Crystal & Symmetry & Case & Theory & Remark & Cell volume per atom [Å^3/atom] & experiment \\
\hline
monoclinic Ca$_{4}$AgAuO$_{6}$ & C2/m & superlattice period 2 + 2 & DFT-r2SCAN & - & 13.7 & - \\
δ-tungsten carbide & - & - & DFT-r2SCAN & - & 10.5 & volume 10.38 Å³/atom (diffraction) \\
tetragonal Mg$_{2}$Ag$_{2}$AsP & P4/nmm & superlattice period 4 + 4 & PET-OMAD-S (machine-learned potential) & - & 17.9 & - \\
monoclinic NbAsP & P2/m & superlattice period 1 + 1 & PET-MAD-S 1.6 (machine-learned potential) & - & 17.3 & - \\
tetragonal SrMgPF & P4/nmm & - & DFT-r2SCAN & - & 19.8 & - \\
MgSnN2 & Cm & - & DFT-HSE06 & - & 13.9 & - \\
monoclinic Ti$_{2}$CoSb & P2$_{1}$/m & - & DFT-HSE06 & - & 16.8 & - \\
trigonal Au$_{4}$In$_{4}$SnBi & P3m1 & superlattice period 2 + 2 & SevenNet-l3i5 (machine-learned potential) & - & 25.8 & - \\
rhombohedral silver indium sulfide & R$\bar{3}$m & - & DFT-PBEsol & - & 19.2 & volume 19.76 Å³/atom (diffraction) \\
orthorhombic TiNiPt$_{2}$Al$_{2}$ & Amm2 & - & DFT-PBEsol & - & 14.0 & - \\
orthorhombic silicon disulfide & - & - & HSE06+D3 & - & 26.1 & volume 24.96 Å³/atom (diffraction) \\
potassium chloride & - & - & SCAN+rVV10 & - & 30.1 & volume 31.08 Å³/atom (298 K, diffraction) \\
Cu3Al & Pmmn & - & SevenNet-l3i5 (machine-learned potential) & - & 12.4 & - \\
In4Bi & P-3m1 & - & DFT-r2SCAN & doubtful: differences from other cells or methods may come from unequal k-meshes, smearings or other settings & 27.9 & - \\
orthorhombic Hf$_{6}$SnGeN$_{2}$ & Amm2 & superlattice period 1 + 1 & DFT-r2SCAN & - & 16.7 & - \\
orthorhombic Pt$_{2}$Ag$_{5}$Au$_{5}$ & Pmma & superlattice period 2 + 2 & PET-MAD-S 1.6 (machine-learned potential) & - & 17.2 & - \\